With HSE06, we obtain for MgBa$_2$TeO$_6$ (Fm$\bar{3}$m, no. 225) a theoretical energy gap of 4.10 eV. Calculations on Ru4ZnP2 (Pnma) with r2SCAN yield a theoretical energy gap of 0.00 eV. With HSE06, we obtain for Rb2Zn5As4 (Cmcm) a theoretical energy gap of 1.05 eV. Calculations on ZnBaGe (P6$_3$/mmc, no. 194) with r2SCAN yield a theoretical energy gap of 0.00 eV. With HSE06, we obtain for Ag2CdGeSe4 (I-4) a theoretical energy gap of 1.15 eV. With GW (G0W0@HSE06), we obtain for In4SbAs3 (P-43m) (start: HSE06) a theoretical energy gap of 0.20 eV. Calculations on WHg$_{12}$Mg$_3$S$_{16}$ (I$\bar{4}$3m, no. 217) with HSE06 yield a theoretical energy gap of 0.00 eV. Calculations on CuAu-ordered GaAlAs2 (P-4m2) with r2SCANh yield a theoretical energy gap of 1.96 eV. In experiments on Bi2MnTe4 (R-3m), the band gap is 0.17 eV (single crystal, 30 K, infrared interband onset). Calculations on Bi2MnTe4 (R-3m) with HSE06 yield a theoretical energy gap of 1.13 eV. Calculations on Gd3SbO3 (C2/m) with HSE06 yield a theoretical energy gap of 1.11 eV. When InCuS2 (I-42d) is measured, the band gap is 1.55 eV (chalcopyrite). With HSE06, we obtain for chalcopyrite InCuS$_2$ (I$\bar{4}$2d, no. 122) a theoretical energy gap of 1.29 eV. With HSE06, we obtain for BiEr$_7$Na$_{24}$Br$_{48}$ (P$\bar{1}$, no. 2) (remark: 4f levels left out) a theoretical energy gap of 4.68 eV. Calculations on Li$_4$Ge$_5$O$_{12}$ (P$\bar{1}$, no. 2) with HSE06 yield a theoretical energy gap of 5.08 eV. With HSE06, we obtain for Cs2(SH)I (P21/m) a theoretical energy gap of 4.54 eV. Calculations on ZrCa$_2$Si$_4$O$_{12}$ (P2$_1$/m, no. 11) with HSE06 yield a theoretical energy gap of 6.74 eV. Calculations on Zr2ON2 (Ibca) with HSE06 yield a theoretical energy gap of 2.74 eV.